Computed values

We ran DFT-PBEsol on orthorhombic BaSO4 (space group Cmcm) (remark: without LO-TO splitting) and found that its highest zone-center phonon frequency is 1101 cm-1. Measurements on BaSO4 (Pnma) find a highest zone-centre phonon of 1166 cm⁻¹ (295 K, Raman spectroscopy).
When CsPbBr3 (space group R-3c) (+3% biaxial strain in the (0001) plane, other dimensions held) is calculated with hybrid DFT (HSE06), the calculated smallest direct gap is 2.715 eV, the energy relative to the unstrained cell is 10.32 meV/atom and the mean in-plane stress, positive in tension is 1.227 GPa.